Calculated properties

DFT (PBE) predicts that perite (BiPbO2Cl) (shear strain of +4.5% between the [010] and [001] directions) has a strain energy of 1.292 meV/atom and a shearing stress (τ) of 0.464 GPa.

DFT (PBEsol) predicts that α-silicon nitride ((0001) plane strained biaxially by -3.6%) has a volume per atom of 10.0 Å^3/atom. Experiment gives unstrained Si3N4 (P31c) a volume of 10.49 Å³/atom (diffraction).